DFT results

## WMoS$_4$ (R3m, no. 160), uniaxial strain ε = +1.5% along [1$\bar{1}$00]
GFN1-xTB (tight binding) results
remark: doubtful: it relaxed to a cell whose proportions differ from the given one's by over 8%
calculated E$_g$^dir: 1.121 eV
lab value: unstrained WMoS4 (alloy, P63/mmc): smallest direct gap = 1.92 eV (80 K, reflectance)

## ZnSiN$_2$ (P3m1, no. 156), +3.6% isotropic strain within the (0001) plane
PBEsol results
strain energy E$_s$: 31.43 meV/atom
⟨σ$_∥$⟩ (tension positive): 12.79 GPa

## Hf$_2$TiGeO$_8$ (Cm, no. 8), -0.5% isotropic strain within the (001) plane
r2SCAN results
strain energy E$_s$: 0.709 meV/atom
⟨σ$_∥$⟩ (tension positive): -1.703 GPa

## CoCuInSb (Pmn21), +2.4% biaxial strain in the (001) plane
PET-OMat-S (machine-learned potential) results
mean atomic volume: 18.5 Å³ per atom

## NbVW2 (P2/m), -1.2% uniaxial strain along [010]
PBE results
mean atomic volume: 15.8 Å³ per atom

## NbCrN2 (P-6m2)
LAK results
density of states within about 0.2 eV of the Fermi energy: 0.501 states/eV per atom
average electron speed at the Fermi level: 1.839 10⁵ m/s
spin polarization near the Fermi level: 84.87 %
maximum local spin moment: 1.099 μB

## NbW$_2$TaSi$_5$ (Cm, no. 8)
PET-OMat-S (machine-learned potential) results
minimum optical phonon frequency ω$_{min}$ at the Γ point (imaginary modes negative): 99.09 cm-1

## Mg$_2$ZnO$_3$ (P$\bar{3}$m1, no. 164)
LDA results
mean atomic volume: 9.3 Å³ per atom

## PtAu (P$\bar{6}$m2, no. 187), uniaxial strain ε = +0.5% along [0001]
PET-OMat-S (machine-learned potential) results
strain energy E$_s$: 0.192 meV/atom
longitudinal stress in uniaxial tension (+) or compression (−): 0.732 GPa

## B2 NiGa (Pm-3m)
PBE results
calculated E$_{gap}$: 0.00 eV

## K3Cl2Br (I4/mmm), +3% uniaxial strain along [110]
PBE+D3(BJ) results
minimum optical phonon frequency ω$_{min}$ at the Γ point (imaginary modes negative): 38.49 cm-1

## δ-WC, P = 12 GPa
BLYP results
mean atomic volume: 10.6 Å³ per atom
lab value: WC (P-6m2) at ambient pressure: volume = 10.38 Å³/atom (diffraction)

## In$_2$Al$_2$S$_5$O (C2, no. 5), +2% [100] uniaxial strain, lateral dimensions fixed
PBEsol results
average electron effective mass: 0.13 mₑ

## WMoS$_2$Se$_2$ (P3m1, no. 156), +1.2% isotropic strain within the (0001) plane
LDA (VWN) results
remark: doubtful: it includes the strain energy of another functional's geometry
strain energy E$_s$: 10.59 meV/atom

## SrNb2O6 (P4/mmm), +2.25% biaxial strain in the (001) plane, other dimensions held
PBEsol results
strain energy E$_s$: 18.32 meV/atom
⟨σ$_∥$⟩ (tension positive): 9.485 GPa

## Nb7Mn6B2C6 (P6/m)
PBE results
mean atomic volume: 11.5 Å³ per atom

## InAl3P2As2 (Pm), +0.8% biaxial strain in the (001) plane
MS2 results
directional harmonic mean hole mass ⟨1/m$_h$*⟩⁻¹: 0.254 mₑ

## YZnNi$_4$ (Cmmm, no. 65)
PBE results
mean atomic volume: 14.1 Å³ per atom

## YTaO4 (Pmn21)
SevenNet-0 (machine-learned potential) results
formation energy: -3.16 eV/atom
lab value: YTaO4 (M' monoclinic, P2/c): formation enthalpy = -2067 kJ/mol (powder, 298 K, oxide melt solution calorimetry with literature oxide enthalpies)

## B2 TiCu (Pm$\bar{3}$m, no. 221), starting from the CsCl-type structure
PBE results
volumetric mass density: 6.295 g/cm3
average nearest-neighbor distance: 2.673 Å
unit-cell parameter a: 3.086 Å
minimum nearest-neighbour distance for Cu: 2.673 Å
lab value: TiCu (amorphous): density = 6.25 g/cm³

## RbCuFeF$_5$ (Imma, no. 74)
r2SCAN results
maximum local spin moment: 3.940 μB

## DyCrSn (Pnma, no. 62)
PBE results
formation energy: -0.27 eV/atom

## GeSn3O4 (Cm), at 2 GPa
rev-vdW-DF2 results
directional harmonic mean hole mass ⟨1/m$_h$*⟩⁻¹: 1.040 mₑ

## Mg$_2$Cd$_4$ZnS$_7$ (R$\bar{3}$m, no. 166)
PET-OMAD-S (machine-learned potential) results
mean atomic volume: 18.5 Å³ per atom

## MoSn$_2$S$_6$ (C2/m, no. 12), -1.2% isotropic strain within the (001) plane
rev-vdW-DF2 results
net magnetic moment μ: 0.08 μ_B/atom

## NiMn$_2$NbO$_8$ (C2/c, no. 15)
PBE+U results
unit-cell parameter a: 20.78 Å
lattice parameter b: 4.604 Å
unit-cell edge length c: 5.402 Å
β angle of the conventional unit cell: 102.8 degrees

## NiSi (Pmmn, no. 59), P = 4 GPa
MACE-MPA-0 (machine-learned potential) results
remark: doubtful: it relaxed to a cell whose proportions differ from the given one's by over 8%
mean atomic volume: 11.3 Å³ per atom
lab value: NiSi (Pnma) at ambient pressure: volume = 12.10 Å³/atom (diffraction)

## Cs$_2$SeBr$_6$ (Fm$\bar{3}$m, no. 225), uniaxial strain ε = +1.2% along [111]
PBEsol results
remark: without LO-TO splitting
highest-frequency Γ mode without LO–TO splitting: 219 cm-1

## WGe$_2$ (I4/mmm, no. 139)
r2SCAN results
remark: without LO-TO splitting
highest-frequency Γ mode without LO–TO splitting: 274 cm-1

## TaVSe$_5$ (Pm, no. 6), in the TaNbSe$_5$ lattice
TPSS results
net magnetic moment μ: 0.28 μ_B/atom

## Ba$_2$SnZrO$_6$ (P4/mmm, no. 123)
HSE06@PBE results
calculated E$_g$^dir: 4.285 eV
lab value: BaZr0.5Sn0.5O3 (alloy, Pm-3m): band gap = 4.2 eV (UV-vis diffuse reflectance at room temperature)

## wurtzite CdO, +2% isotropic strain within the (11$\bar{2}$0) plane
PET-OMat-S (machine-learned potential) results
minimum optical phonon frequency ω$_{min}$ at the Γ point (imaginary modes negative): 55.00 cm-1